Calculated properties

Calculations on a (10-12) slab of NaLuF4 in P3 (alternate slab termination) with r²SCAN yield a surface energy σ of 0.81 J m-2.
With r2SCAN+rVV10, we obtain for the (111) surface of CrB-type YSi in Cmcm a WF of 3.68 eV.
With r²SCAN, we obtain for BaSc2Os in P4/nmm an atomic volume of 34.2 Å³/atom.
With r²SCAN, we obtain for SrO in P-3m1 a calculated density of 5.02 g/cm³, an energy relative to the most stable decomposition products of 22 meV atom⁻¹ and an E_coh of 5.27 eV atom⁻¹. In the lab, SrO (rock salt, Fm-3m) shows a cohesive energy of 239.8 kcal/mol. In the lab, SrO (rock-salt, Fm-3m) shows a density of 5.1 g/cm³.
Calculations on NiSi in P4/nmm with r²SCAN yield a net magnetization of 0.00 μ_B/atom.
With r²SCAN, we obtain for the point defect H_i in Ca6MgCu22 in R3m (remark: in a cell of 29 atoms) an interstitial hydrogen binding energy of 1.11 eV and a relaxation volume of one H interstitial of -5.9 Å^3.
Calculations on SrSc7In7SnF48 in P1 with r2SCAN0 yield a net magnetization of 0.00 μ_B/atom.
With HSE06, we obtain for LiMgB3C3 in R-3c a theoretical band gap of 1.37 eV.
Calculations on PbIn16Se7S16 in C2 with HSEsol yield an enthalpy of formation of -0.59 eV atom⁻¹.
Calculations on Rb3GdMgHfO6 in P-6c2 with an estimate of Ce³⁺'s light (PBEsol ΔSCF and a learned potential's force constants) yield an estimated ΔE_Stokes(Ce³⁺) of 0.22 eV and an estimated spectral width of each of the two luminescence bands of trivalent cerium at 300 K of 202 meV.
With the Bethe-Salpeter equation (on r2SCAN's bands), we obtain for Bi6TiF22 in P-1 an Eb^BSE (lowest singlet exciton) of 1.468 eV, a splitting between the lowest singlet and the first non-dark singlet of 163 meV and an energy of the lowest singlet exciton relative to the lowest triplet of 333.2 meV.
Calculations on MgSnI4 in P-3m1 with r²SCAN yield an atomic volume of 39.6 Å³/atom.
Calculations on SrGa2O4 in P21/c with HSE06 yield a theoretical band gap of 4.92 eV. When SrGa2O4 (phase not stated) is measured, the optical gap is 4.7 eV (optical absorption).
Calculations on Cu2HgTeI2 in P31 with r2SCAN+rVV10 yield an atomic volume of 29.6 Å³/atom.
With r²SCAN, we obtain for a (0001) slab of Sr3(BO3)2 in R-3c an ionization energy of 4.72 eV.
Calculations on a (301) slab of CsNa2VS4 in I-42m with r²SCAN yield a surface energy σ of 0.28 J m-2.